DFT results

NaCl-type barium selenide (biaxial ε∥ = +0.8%, (001) plane) was studied in HSE, where its calculated band gap equals 2.9 eV. Experiment gives unstrained BaSe (NaCl structure, Fm-3m) a band gap of 3.42 eV (2 K, indirect, X-Gamma). Within HSE06@PBE, AlIn3O6 (R3, #146) is found to have a calculated band gap of 3.1 eV. Within HSE06@PBE, monoclinic zirconia (+3.6% [010]/[001] shear strain) is found to have a calculated band gap of 5.6 eV. Measurements on unstrained ZrO2 (monoclinic, P21/c) find a band gap of 5.83 eV (direct). Within PBE+D3(BJ), GeSi3O8 (C2/m, #12) ([001] axis strained uniaxially by +2%) is found to have a calculated band gap of 4.0 eV. Within GGA-PBEsol, RuNiAl3 (I4mm) (at 7.5 GPa) is found to have a calculated band gap of 0.0 eV. Within GGA-PBE, lutetium tantalate (P-4m2, #115) (P = 3 GPa) is found to have a calculated band gap of 2.2 eV. AlBN2 (P-3m1, #164) (P = 4.5 GPa) was studied in HSE06@PBE, where its calculated band gap equals 2.9 eV. TaNb7N8 (Pmm2, #25) (uniaxial [010] strain of +4.5%, laterally clamped) was studied in r²SCAN, where its calculated band gap equals 0.0 eV. CsCl-type cesium bromide (Pm-3m, #221) was studied in GW (G₀W₀@PBE), where its calculated band gap equals 6.5 eV. In the lab, it shows a band gap of 7.3 eV. An isolated sheet of PtAsF was studied in GGA-PBEsol, where its calculated band gap equals 1.9 eV. CaSrO4 (I422) (+3% uniaxial strain along [001]) was studied in HSE06@PBE, where its calculated band gap equals 4.6 eV. Cs2SnBrI5 (I4mm, #107) was studied in r²SCAN, where its calculated band gap equals 0.6 eV. In experiments on Cs2SnBrI5 (alloy, Fm-3m), the band gap is 1.38 eV (film, optical absorption edge). Within TPSS, CuPt-ordered In2AsSb is found to have a calculated band gap of 0.0 eV. In the lab, InAs0.50Sb0.50 (alloy, zinc blende, F-43m) shows a band gap of 0.11 eV (film, 5 K, magneto-infrared transmission). Fe3Ni3O8 (Imm2) (+1.6% uniaxial strain along [001]) was studied in GGA-PBEsol (remark: doubtful), where its calculated band gap equals 0.0 eV. Th2N2Te (I4/mmm, #139) was studied in LDA, where its calculated band gap equals 1.5 eV. lead zirconate (Amm2, #38) was studied in r²SCAN, where its calculated band gap equals 3.1 eV.